Computed values

When rhombohedral zinc silicon nitride (R-3m) (+0.5% uniaxial strain along [11-20]) is calculated with DSH, the theoretical smallest direct gap is 4.657 eV.
We ran DFT-r2SCAN on SrGe4Se5 (Immm) and found that its theoretical smallest direct gap is 0.761 eV.
We ran r²SCAN0 on HgCdTe2 (Cm) and found that its theoretical smallest direct gap is 1.529 eV.
When tetragonal Ga₄SnSb₂S (I-42m) is calculated with DFT-HSE06, the theoretical smallest direct gap is 0.681 eV.
As measured, BaTa2O6 (tetragonal, P4/mbm) has a band gap of 3.8 eV. We ran N12-SX on BaTa2O6 (P-31m) and found that its theoretical smallest direct gap is 6.260 eV.
When orthorhombic Ca₃SiF₂ (Cmcm) is calculated with DFT-HSE06, the theoretical smallest direct gap is 1.623 eV, the shear modulus (Hill average) is 27.39 GPa, the Young's modulus (Hill average) is 68.53 GPa, the Poisson's ratio (Hill average) is 0.251, the longitudinal speed of sound in a polycrystal is 5.871 km/s and the transverse speed of sound in a polycrystal is 3.385 km/s.
We ran TASK on rhombohedral HgHfCl₆ (R-3) (+1.5% uniaxial strain along [0001]) and found that its theoretical smallest direct gap is 3.114 eV.
We ran optB88-vdW on BaNiO3 (P63mc) (+3% uniaxial strain along [11-20], other dimensions held) (remark: doubtful) and found that its theoretical smallest direct gap is 1.158 eV.
When monoclinic Cs₄H₄TeS₃ (Cm) is calculated with DFT-r2SCAN, the theoretical smallest direct gap is 1.518 eV.
When orthorhombic BaLaAgS₃ (Cmcm) (+1.5% uniaxial strain along [001]) is calculated with DFT-r2SCAN, the theoretical smallest direct gap is 2.462 eV.
In the lab, Mg0.5Zn0.5O (alloy, P63mc) shows a band gap of 4.5 eV (film). We ran DFT (LDA) on hexagonal ordered Mg₀.₅Zn₀.₅O (P6₃mc) (at 3 GPa) and found that its theoretical smallest direct gap is 1.788 eV.
When Hg4MgS4Se (R3m) is calculated with DFT-HSE06, the theoretical smallest direct gap is 0.738 eV and the hole mass (harmonic mean over directions) is 0.205 m_e.
We ran DFT-HSE06 on orthorhombic sodium aurate (Cmcm) and found that its theoretical smallest direct gap is 3.532 eV.
We ran QSGW on InGa2AlO6 (R-3) and found that its theoretical smallest direct gap is 6.182 eV.
We ran DFT-PBEsol on rhombohedral ordered AlP₀.₇₅As₀.₂₅ (R3m) (-1.5% biaxial strain in the (0001) plane, other dimensions held) and found that its theoretical smallest direct gap is 2.051 eV.
When orthorhombic indium tantalate (Cmmm) is calculated with mBJ, the theoretical smallest direct gap is 4.051 eV.